{"compound": "InNbO2Te2", "space_group": "P21, no. 4", "system": "+1% uniaxial deformation along [001]", "method": "DFT (PBEsol)", "energy relative to the unstrained cell [meV/atom]": 0.307, "uniaxial stress, positive in tension [GPa]": 0.629}
{"compound": "half-Heusler LuNiBi", "space_group": "F-43m", "method": "DFT (r2SCAN)", "lattice constant a [Å]": 6.361, "density [g/cm³]": 11.42, "mean distance to the nearest neighbour [Å]": 2.755, "observed": "a = 6.34 Å (half-Heusler (MgAgAs type), single crystal, X-ray diffraction)"}
{"compound": "MoNW", "space_group": "R3m, no. 160", "method": "DFT (PBE)", "energy of formation [eV per atom]": -0.18}
{"compound": "AgAlPtRu2", "space_group": "I4mm, no. 107", "method": "SevenNet-l3i5 (machine-learned potential)", "remark": "without LO-TO splitting", "top optical phonon [cm⁻¹]": 332}
{"compound": "ordered Mg0.5Zn0.5O", "space_group": "P3m1, no. 156", "system": "biaxially strained by -2% in the (10-10) plane", "method": "DFT (PBE)", "lattice constant c [Å]": 5.103, "density [g/cm³]": 4.199, "mean distance to the nearest neighbour [Å]": 1.983, "shortest distance from Zn to its first shell of neighbours [Å]": 1.996, "longest distance from Zn to its first shell of neighbours [Å]": 1.999, "strain normal to the (10-10) plane [%]": 2.026}
{"compound": "ordered Mg0.5Zn0.5Se", "space_group": "P3m1, no. 156", "system": "biaxially strained by -0.8% in the (0001) plane", "method": "PET-OMAD-S+D3(BJ) (machine-learned potential)", "remark": "without LO-TO splitting", "top optical phonon [cm⁻¹]": 309}
{"compound": "CrOPdSe", "space_group": "Pm, no. 6", "system": "-0.8% uniaxial deformation along [001]", "method": "WC", "net moment [μB per atom]": 0.00}
{"compound": "HfSnS3Se", "space_group": "P3m1", "system": "-1.2% uniaxial strain along [1-100]", "method": "GW (G₀W₀@LDA)", "calculated band gap [eV]": 0.92}
{"compound": "GeO6Si2", "space_group": "C222, no. 21", "method": "DFT (r2SCAN)", "remark": "doubtful: the differences between the cells may be largely numerical noise or rounding", "mean electron mass [electron masses]": 0.53}
{"compound": "ordered GaP0.5As0.5", "space_group": "P3m1, no. 156", "system": "ordered, space group P3m1, 33% unlike pairs", "method": "PBE0@PBE", "calculated band gap [eV]": 2.63, "observed": "GaP0.5As0.5 (alloy, F-43m): band gap 2.0 eV (300 K)"}
{"compound": "K2MnNiO3", "space_group": "P212121", "method": "DFT (r2SCAN)", "largest spin moment on one atom [μB]": 4.420}
{"compound": "TaW6", "space_group": "Fmmm, no. 69", "method": "SevenNet-l3i5 (machine-learned potential)", "shear modulus (Hill average) [GPa]": 77.70, "Young's modulus (Hill average) [GPa]": 214.1}